Calculated properties

HSE03 predicts that RhNiZn2 (space group P4/mmm) has a volume per atom of 12.7 Å^3/atom.

PET-OMat-S (machine-learned potential) gives GaAuZr<sub>2</sub> (space group I4/mmm) a volume per atom of 19.4 Å^3/atom.

GGA-PBEsol gives Mg<sub>2</sub>SrSb<sub>2</sub> (space group I4/mmm) a volume per atom of 28.6 Å^3/atom. Measurements on Mg2SrSb2 (P-3m1) find a volume of 29.96 Å³/atom (diffraction).

r²SCAN gives Li<sub>10</sub>N<sub>3</sub>Br (space group P-6m2) a volume per atom of 12.9 Å^3/atom.

HISS gives Pd<sub>4</sub>LuLaBa<sub>2</sub>P<sub>4</sub> (space group C2/m) a volume per atom of 21.8 Å^3/atom.

HSE gives RuNb<sub>3</sub> (space group Fm-3m) (10 GPa) a volume per atom of 15.7 Å^3/atom.

HSE gives HfCaNa<sub>2</sub>Te<sub>4</sub> (space group P2/m) (6 GPa) a volume per atom of 26.6 Å^3/atom.

LAK gives K<sub>2</sub>RbH<sub>2</sub>F (space group I4/mmm) (+0.75% isotropic strain within the (001) plane) a volume per atom of 22.2 Å^3/atom.

r²SCAN gives La<sub>2</sub>EuO<sub>4</sub>I (space group P4/mmm) a volume per atom of 20.3 Å^3/atom.

PBE0 predicts that ordered In<sub>0.25</sub>Ga<sub>0.75</sub>P<sub>0.75</sub>Sb<sub>0.25</sub> (space group Pm) has a volume per atom of 23.7 Å^3/atom.

optB88-vdW gives Ag1 Al2 Cu1 Te4 (space group I4̄) a volume per atom of 30.4 Å^3/atom.

GGA-PBEsol gives Lu<sub>2</sub>SiO<sub>5</sub> (space group I4<sub>1</sub>/amd) a volume per atom of 13.8 Å^3/atom. When Lu2SiO5 (C2/c) is measured, the volume is 12.84 Å³/atom (293 K, diffraction).

Stillinger-Weber (force field) gives ordered ZnS<sub>0.25</sub>Se<sub>0.5</sub>Te<sub>0.25</sub> (space group I-42m) (-2% [001] uniaxial strain) a volume per atom of 23.4 Å^3/atom.

HSE06+D3(BJ) predicts that Hf2SnS3Se3 (space group P3m1) (-3% biaxial strain in the (0001) plane) has a volume per atom of 21.4 Å^3/atom.

HSE predicts that ordered Mg<sub>0.4</sub>Cd<sub>0.6</sub>Te (space group R3m) has a volume per atom of 34.7 Å^3/atom.

DFT-LDA gives InCaSI (space group R3m) a volume per atom of 29.2 Å^3/atom.